Task: estimate the MACE-MPA-0 (machine-learned potential) result for YAl2 (space group Fd-3m) (at 0.5 GPa) (remark: without LO-TO splitting).
Answer: highest-frequency Γ mode without LO–TO splitting 324 1/cm

Task: estimate the mBJ result for orthorhombic NbGaO4 (space group Cmmm, #65).
Answer: electron band mass 0.90 m0

Task: estimate the PBEsol result for MgSnCSe (space group R3m).
Answer: length of lattice vector a 3.847 Å, unit-cell parameter c 20.23 Å, calculated density 4.496 g/cc, mean distance to the closest neighbouring atom 2.249 Å, minimum first-shell distance around Sn 2.016 Å and d_max from Sn to its first coordination shell 2.016 Å

Q: What does rigid-ion Morse (force field) give for monoclinic TiSiO4 (space group P2, #3) (remark: without LO-TO splitting)?
A: The highest-frequency Γ mode without LO–TO splitting is 1043 1/cm.

Task: estimate the r2SCAN+D3(BJ) result for VO4 (space group C2/c).
Answer: calculated smallest valence-to-conduction band gap at the same k-point 1.556 eV

Q: What does PBE give for rhombohedral V3MnLi2O8 (space group R3m, #160)?
A: The length of lattice vector a is 5.795 Å, the unit-cell parameter c is 14.81 Å, the calculated density is 4.044 g/cc and the mean distance to the closest neighbouring atom is 1.947 Å.

Task: estimate the WC result for CdZnSe2 (space group P3m1).
Answer: ΔHf -0.6 eV per atom

Q: What does PET-OMat-S (machine-learned potential) give for orthorhombic FeLaO3 (space group Pnma, #62)?
A: The cell volume per atom is 13 Å3/atom.
Experiment gives it a volume of 12.14 Å³/atom (275 K, diffraction).

Task: estimate the PBEsol result for orthorhombic Al3MgB8 (space group Pmmm, #47) ((001) biaxial strain, ε = +1.2%).
Answer: density of states within about 0.4 eV of the Fermi energy 0.109 states/eV per atom, total energy per atom referenced to zero strain 3.703 meV atom⁻¹ and mean in-plane stress σ∥ (positive = tensile) 5.612 GPa

Task: estimate the PET-OMat-S+D3(BJ) (machine-learned potential) result for InGaSeTe (space group P-6m2) (+1% biaxial strain in the (0001) plane).
Answer: total energy per atom referenced to zero strain 1.441 meV atom⁻¹ and mean in-plane stress σ∥ (positive = tensile) 0.747 GPa

Q: What does WC give for orthorhombic FeNi3 (space group Pmmn, #59) ((001) biaxial strain, ε = +3%)?
A: The density of states within about 0.2 eV of the Fermi energy is 0.967 states/eV per atom, the spin polarization P close to the Fermi level is -66.95 % and the maximum local spin moment is 2.921 μB.
Measurements on unstrained Fe0.25Ni0.75 (Pm-3m) find an ordered moment of 3.1 μB (single crystal, for Fe, 300 K, atomically ordered, neutron scattering).

Q: What does PBEsol give for Si2GeSn (space group Pmm2) (+2% uniaxial strain along [001])?
A: The total energy per atom referenced to zero strain is 2.568 meV atom⁻¹ and the uniaxial normal stress (compression negative) is 1.755 GPa.

Task: estimate the MACE-MPA-0 (machine-learned potential) result for MoGeSi (space group I4mm) (remark: without LO-TO splitting).
Answer: highest-frequency Γ mode without LO–TO splitting 317 1/cm

Q: What does TPSS give for orthorhombic Sn2CGe (space group Pmn2_1, #31)?
A: The density of states within about 0.2 eV of the Fermi energy is 0.083 states/eV per atom.

Q: What does LDA give for rhombohedral GePbCSn (space group R3m, #160) (remark: without LO-TO splitting)?
A: The highest-frequency Γ mode without LO–TO splitting is 543 1/cm.

Q: What does PET-OMat-S (machine-learned potential) give for rock-salt InN (space group Fm-3m)?
A: The Debye temperature from elastic constants is 466.5 K.
When InN (P63mc) is measured, the Debye temperature is 660 K (calorimetric, fit over narrow temperature range, heat capacity Debye fit).